Calculations on SnWO5 (space group I4mm) with vdW-DF yield a cell volume per atom of 19.7 A^3/atom.
With LDA, we obtain for rock salt CdO a cell volume per atom of 12.6 A^3/atom. Experiment gives it a volume of 12.95 Å³/atom (diffraction).